Simulation summary

Mn$_2$STe (space group Pmn2$_1$, #31), at 1.5 GPa | MS2 (remark: doubtful: the gap is so narrow that the bands may be crossed or inverted) | calculated electronic band gap 0.12 eV
BaSrZnB2O6 (space group Cm) | HSE06 | calculated electronic band gap 5.53 eV
GeSi3 (space group P-6m2), -1% biaxial strain in the (0001) plane | r²SCAN-L | calculated electronic band gap 0.59 eV
chalcopyrite ZnSiP2 (space group I-42d) | HSE06 | calculated electronic band gap 1.98 eV [experiment: band gap 2.15 eV (chalcopyrite, single crystal, 77 K, pseudodirect, lowest of three valence bands, polarized optical absorption)]
NdGeBi (space group Cmcm, #63) | HSE06 | calculated electronic band gap 0.00 eV
Ag$_2$GaBSe$_4$ (space group I$\bar{4}$, #82) | PBEsol | calculated electronic band gap 0.81 eV
scandium vanadate (space group P2/c, #13) | r2SCAN | calculated electronic band gap 2.19 eV [experiment: ScVO4 (I41/amd): optical gap 3.49 eV (77 K, lowest band of the luminescence excitation spectrum)]
Ca$_2$Rh$_3$Ni (space group R$\bar{3}$m, #166) | r2SCAN | calculated electronic band gap 0.00 eV
RbKAu$_2$SeS (space group Amm2, #38), +0.5% isotropic strain within the (001) plane | TPSSh | calculated electronic band gap 2.66 eV
Cs2SrZn2Se4 (space group C2/m) | GW (G0W0 from r²SCAN) | calculated electronic band gap 3.35 eV
V4Cr (space group R-3m) | HSE06 | calculated electronic band gap 0.00 eV
Pd$_3$Se$_2$ (space group R32, #155), at 10 GPa | rSCAN | calculated electronic band gap 0.00 eV
Ra$_2$LaSbO$_6$ (space group R$\bar{3}$, #148), -1.5% [11$\bar{2}$0] uniaxial strain | HSE06 | calculated electronic band gap 5.62 eV
BaInGe (space group P3m1, #156) | r2SCAN | calculated electronic band gap 0.00 eV
akimotoite (magnesium metasilicate) | HSE06@PBE | calculated electronic band gap 8.00 eV [experiment: MgSiO3 (enstatite, Pbca): band gap 8.8 eV (300 K, normal-incidence specular reflectance)]
scheelite hafnium germanate | DD-r²SCANH+SOC | calculated electronic band gap 7.20 eV